Crystal & Space group & Case & Theory & Remark & Maximum local spin moment [μB] & experiment \\
\hline
Fe$_{5}$CrO$_{8}$ & P2/m, monoclinic & - & DFT (r2SCAN) & - & 3.910 & - \\
CdI2-type vanadium dichloride & - & - & r2SCANh & not the ground state & 2.676 & - \\
GdLaNi$_{4}$ & F$\bar{4}$3m, cubic & in the GdLaPt$_{4}$ lattice & DFT (PBEsol) & - & 6.796 & - \\
ZnMnSeS & P3m1, trigonal & - & PBE+U & - & 4.582 & - \\
MgCoO$_{2}$ & R$\bar{3}$m, rhombohedral & - & DFT (r2SCAN) & - & 2.661 & - \\
NaVS$_{2}$ & C2/m, monoclinic & +4.5% equibiaxial strain in (001), other strain components zero & DFT (PBE) & - & 1.860 & - \\
O6RuSnSr2 & I4/m, No. 87 & - & DFT (r2SCAN) & - & 1.517 & - \\
Ba2CrAsO6 & Fm-3m & - & DFT (r2SCAN) & - & 2.820 & - \\
CaFe$_{2}$S$_{4}$ & I4$_{1}$/amd, tetragonal & at 9 GPa & DFT (r2SCAN) & - & 1.126 & - \\
Hf$_{2}$TiVN$_{4}$ & P2/m, monoclinic & (001)-plane biaxial strain: -2.4% & HSEsol & - & 1.741 & - \\
ScCrWO$_{6}$ & P321, trigonal & - & DFT (r2SCAN) & - & 2.880 & - \\
Cr$_{4}$Mn$_{3}$AgO$_{12}$ & Im$\bar{3}$, cubic & - & DFT (r2SCAN) & - & 3.810 & - \\
LiYVO4 & P4/nmm & - & DFT (r2SCAN) & - & 0.930 & - \\
CaMn$_{2}$Sb$_{2}$ & P$\bar{3}$m1, trigonal & at 6 GPa & HSEsol & - & 4.170 & CaMn2Sb2 (P-3m1) at ambient pressure: ordered moment 3.46 μB (for Mn, neutron diffraction) \\
K2Fe5Sn3 & I4/mmm & - & DFT (PBE) & - & 2.350 & - \\
La3FeAl2O9 & P4/mmm & - & DFT (LDA) & doubtful: the k-mesh, or the interpolation on it, may be too coarse & 2.314 & - \\
Cr$_{3}$Au$_{3}$C & Fd$\bar{3}$m, cubic & - & DFT (PBE) & - & 2.550 & - \\
NaCoCl$_{3}$ & Cmcm, orthorhombic & (001)-plane biaxial strain: +1.6% & DFT (PBEsol) & - & 2.468 & - \\
CdMnTe$_{2}$ & Cm, monoclinic & -1.5% uniaxial deformation along [010] & PW91 & - & 4.082 & - \\
CdMnO2 & R-3m & +2.4% biaxial strain in the (0001) plane & DFT (PBEsol) & - & 4.352 & - \\
CuNiInF$_{6}$ & P4$_{2}$nm, tetragonal & - & DFT (r2SCAN) & - & 1.720 & - \\
Sc$_{5}$Co$_{3}$Pt$_{6}$Al$_{7}$ & P$\bar{6}$, hexagonal & - & DFT (PBE) & - & 0.000 & - \\
spinel cobalt rhodium oxide & - & at 6 GPa & RPBE+U & - & 2.727 & CoRh2O4 (cubic spinel, Fd-3m) at ambient pressure: ordered moment 3.11 μB (for Co, 4 K, neutron powder diffraction) \\
Sc$_{4}$Pt$_{5}$Ni$_{2}$Ge$_{2}$ & Pbam, orthorhombic & - & DFT (PBE) & - & 0.000 & - \\
CoO (cobalt monoxide) & R3m, rhombohedral & (0001)-plane biaxial strain: -1% & PBE+U & - & 2.554 & unstrained CoO (Fm-3m): ordered moment 3.8 μB (for Co, bulk) \\
LiAgCr$_{2}$O$_{4}$ & P6$_{3}$/mmc, hexagonal & - & PBE+U & - & 2.980 & - \\
Sr2CuTeO6 & I4/m, #87 & - & hybrid DFT (HSE06) & - & 0.770 & ordered moment 0.69 μB (for Cu, at 1.5 K, by neutron diffraction) \\
CsK2Ni2O4 & Cmcm & - & PBE+U & - & 1.040 & - \\
Gd$_{2}$EuO$_{3}$ & Imm2, orthorhombic & - & HSE03 & - & 6.816 & - \\
B2 MnPd & - & - & DFT (PBEsol) & doubtful: the cells may differ in a second way, such as a distortion that only some of them made, so their differences needn't come from the stated change & 3.774 & MnPd (P4/mmm): ordered moment 4.4 μB (for Mn, neutron diffraction) \\
HfTi2VO8 & Pm & +2.4% uniaxial strain along [100] & BLYP & - & 0.982 & - \\
Sr$_{4}$MnO$_{6}$ & R$\bar{3}$c, rhombohedral & - & PBE+U & - & 3.170 & - \\